{"compound": "Rh2 W1", "space_group": "Cmcm, #63", "method": "PBEsol", "volume per atom [Å^3/atom]": 14.1}
{"compound": "fluorite CeO2", "system": "(111) biaxial strain, ε = +0.5%", "method": "PBEsol", "volume per atom [Å^3/atom]": 13.2, "measured": "unstrained CeO2 (Fm-3m): volume 13.19 Å³/atom (295 K, diffraction)"}
{"compound": "chalcopyrite CdSnAs2", "space_group": "I-42d", "method": "LDA", "volume per atom [Å^3/atom]": 27.3}
{"compound": "Sr2MgSb2", "space_group": "Cmc21", "system": "-1.6% uniaxial strain along [001]", "method": "PET-MAD-S 1.6 (machine-learned potential)", "volume per atom [Å^3/atom]": 33.8}
{"compound": "Cd1 Li1 Na1 O2", "space_group": "C2/m, #12", "method": "r²SCAN+D3(BJ)", "volume per atom [Å^3/atom]": 12.4}
{"compound": "MgZnHgO3", "space_group": "P2/m", "system": "+1% uniaxial strain along [001]", "method": "PBEsol", "volume per atom [Å^3/atom]": 11.9}
{"compound": "Cl2 I2 Pb1 Tl2", "space_group": "Cm, #8", "method": "AM05", "volume per atom [Å^3/atom]": 41.2}
{"compound": "ordered Sr0.25Ba0.75S", "space_group": "P4/mmm, #123", "method": "WC", "volume per atom [Å^3/atom]": 30.8}